When LaAl3O6 [R3] is calculated with PBE, the Voigt–Reuss–Hill shear modulus is 96.43 GPa, the isotropic Young's modulus in the Voigt–Reuss–Hill (VRH) scheme is 245.4 GPa, the elastic stiffness constant C11 is 352.1 GPa, the elastic stiffness constant C12 is 125.8 GPa and the elastic stiffness constant C13 is 84.30 GPa. When B3AlP2Sb2 [Amm2] is calculated with PET-MAD-S 1.6 (machine-learned potential), the Voigt–Reuss–Hill shear modulus is 73.45 GPa, the isotropic Young's modulus in the Voigt–Reuss–Hill (VRH) scheme is 178.6 GPa, the VRH Poisson's ratio is 0.215, the Vickers hardness (empirical model) is 11.09 GPa, the polycrystalline longitudinal sound velocity is 6.683 km/s and the polycrystalline transverse sound velocity is 4.024 km/s. We ran PET-MAD-S 1.6 (machine-learned potential) on cubic BaO3Zr (pressurized to 5 GPa) and found that its Voigt–Reuss–Hill shear modulus is 107.1 GPa, its isotropic Young's modulus in the Voigt–Reuss–Hill (VRH) scheme is 266.7 GPa, its elastic stiffness constant C11 is 356.1 GPa, its elastic stiffness constant C12 is 83.56 GPa, its elastic stiffness constant C44 is 91.10 GPa and its VRH Poisson's ratio is 0.245. Experimentally, BaO3Zr (Pm-3m) at ambient pressure has a shear modulus of 103 GPa, a Young's modulus of 240.5 GPa (polycrystal, 96% dense, 298 K) and a Poisson's ratio of 0.237 (polycrystal, 96% dense, 298 K). We ran PET-OMat-S (machine-learned potential) on CsCl-type AuCs and found that its Voigt–Reuss–Hill shear modulus is 6.43 GPa, its isotropic Young's modulus in the Voigt–Reuss–Hill (VRH) scheme is 15.97 GPa, its elastic stiffness constant C11 is 19.46 GPa, its elastic stiffness constant C12 is 5.81 GPa, its elastic stiffness constant C44 is 6.17 GPa and its VRH Poisson's ratio is 0.243. We ran SevenNet-l3i5 (machine-learned potential) on LiO6Sr3Ta [R-3c] and found that its Voigt–Reuss–Hill shear modulus is 47.60 GPa, its isotropic Young's modulus in the Voigt–Reuss–Hill (VRH) scheme is 121.8 GPa, its elastic stiffness constant C11 is 165.5 GPa, its elastic stiffness constant C12 is 75.42 GPa, its elastic stiffness constant C13 is 44.12 GPa and its elastic stiffness constant C33 is 173.4 GPa. We ran PBE on hexagonal O3W [P6/mmm] and found that its Voigt–Reuss–Hill shear modulus is 112.5 GPa, its isotropic Young's modulus in the Voigt–Reuss–Hill (VRH) scheme is 278.5 GPa, its total energy with respect to the P4/nmm structure is 25.96 meV atom⁻¹, its VRH Poisson's ratio is 0.237 and its polycrystalline longitudinal sound velocity is 7.229 km/s. We ran PET-OMat-S (machine-learned potential) on ordered Zr1.5Ti1.5Hg [R32] and found that its Voigt–Reuss–Hill shear modulus is 61.78 GPa, its isotropic Young's modulus in the Voigt–Reuss–Hill (VRH) scheme is 155.9 GPa, its elastic stiffness constant C11 is 187.8 GPa, its elastic stiffness constant C12 is 66.15 GPa, its elastic stiffness constant C13 is 74.74 GPa and its elastic stiffness constant C33 is 173.2 GPa. When Fe4Ni [Fmmm] is calculated with EAM (force field), the Voigt–Reuss–Hill shear modulus is 54.30 GPa, the isotropic Young's modulus in the Voigt–Reuss–Hill (VRH) scheme is 148.1 GPa, the VRH Poisson's ratio is 0.363, the polycrystalline longitudinal sound velocity is 5.563 km/s, the polycrystalline transverse sound velocity is 2.577 km/s and the Θ_D (elastic) is 383.3 K. When Al2Sn [I4/mmm] is calculated with PET-OMAD-S (machine-learned potential) (remark: doubtful: it relaxed to a cell whose proportions differ from the given one's by over 8%), the Voigt–Reuss–Hill shear modulus is 11.26 GPa, the isotropic Young's modulus in the Voigt–Reuss–Hill (VRH) scheme is 31.79 GPa, the elastic stiffness constant C11 is 77.26 GPa, the elastic stiffness constant C12 is 51.62 GPa, the elastic stiffness constant C13 is 53.38 GPa and the elastic stiffness constant C33 is 72.63 GPa. When rock-salt ZnO [Fm-3m] is calculated with PET-OMat-S (machine-learned potential), the Voigt–Reuss–Hill shear modulus is 56.66 GPa, the isotropic Young's modulus in the Voigt–Reuss–Hill (VRH) scheme is 152.1 GPa, the elastic stiffness constant C11 is 206.1 GPa, the elastic stiffness constant C12 is 137.2 GPa, the elastic stiffness constant C44 is 79.07 GPa and the VRH Poisson's ratio is 0.342. When ZnO (P63mc) is measured, the Young's modulus is 125 GPa (ceramic, approximate, extrapolated to zero porosity, ultrasonic velocity) and the Poisson's ratio is 0.36 (polycrystal, 298 K). When ZnO (wurtzite, P63mc) is measured, the shear modulus is 44 GPa (ceramic). We ran MACE-MPA-0 (machine-learned potential) on Ge2O8SiSn [Pmmm] and found that its Voigt–Reuss–Hill shear modulus is 121.7 GPa, its isotropic Young's modulus in the Voigt–Reuss–Hill (VRH) scheme is 306.2 GPa, its highest Gamma-point phonon wavenumber of the calculated cell is 830.5 cm^-1, its relative energy E_rel (reference: Imm2 ordering) is 11.71 meV atom⁻¹, its VRH Poisson's ratio is 0.258 and its polycrystalline longitudinal sound velocity is 8.014 km/s. When ordered NbW0.5Mo0.5 [Cmm2] is calculated with PET-MAD-S 1.6 (machine-learned potential), the Voigt–Reuss–Hill shear modulus is 64.37 GPa, the isotropic Young's modulus in the Voigt–Reuss–Hill (VRH) scheme is 169.5 GPa, the VRH Poisson's ratio is 0.317, the polycrystalline longitudinal sound velocity is 4.591 km/s, the polycrystalline transverse sound velocity is 2.377 km/s and the Θ_D (elastic) is 308.3 K. When CoNiGeSi [Pm] is calculated with PET-OMat-S (machine-learned potential), the Voigt–Reuss–Hill shear modulus is 66.00 GPa, the isotropic Young's modulus in the Voigt–Reuss–Hill (VRH) scheme is 174.1 GPa, the VRH Poisson's ratio is 0.319, the polycrystalline longitudinal sound velocity is 5.899 km/s, the polycrystalline transverse sound velocity is 3.041 km/s and the Θ_D (elastic) is 434.5 K. We ran MACE-MPA-0 (machine-learned potential) on Co3FeMnNi3 [R-3m] and found that its Voigt–Reuss–Hill shear modulus is 91.83 GPa, its isotropic Young's modulus in the Voigt–Reuss–Hill (VRH) scheme is 236.6 GPa, its elastic stiffness constant C11 is 327.7 GPa, its elastic stiffness constant C12 is 122.6 GPa, its elastic stiffness constant C13 is 100.1 GPa and its elastic stiffness constant C33 is 373.1 GPa. We ran GFN1-xTB (tight binding) on Ag [Fm-3m] and found that its Voigt–Reuss–Hill shear modulus is 23.98 GPa, its isotropic Young's modulus in the Voigt–Reuss–Hill (VRH) scheme is 67.18 GPa, its elastic stiffness constant C11 is 133.5 GPa, its elastic stiffness constant C12 is 102.9 GPa, its elastic stiffness constant C44 is 32.40 GPa and its VRH Poisson's ratio is 0.401. In the lab, Ag (Fm-3m) shows a shear modulus of 30.3 GPa (fcc), a Young's modulus of 75.8 GPa (298 K), a C11 of 124 GPa (single crystal, 300 K), a C12 of 89.7 GPa (single crystal, 293 K, isothermal), a C44 of 46.12 GPa (single crystal, 293 K, adiabatic) and a Poisson's ratio of 0.367 (fcc). We ran SevenNet-0 (machine-learned potential) on Au3Cu3In2Sn [P3m1] (remark: doubtful: it relaxed to a cell whose proportions differ from the given one's by over 8%) and found that its Voigt–Reuss–Hill shear modulus is 7.32 GPa, its isotropic Young's modulus in the Voigt–Reuss–Hill (VRH) scheme is 21.22 GPa, its elastic stiffness constant C11 is 95.39 GPa, its elastic stiffness constant C12 is 72.31 GPa, its elastic stiffness constant C13 is 59.91 GPa and its elastic stiffness constant C33 is 69.92 GPa.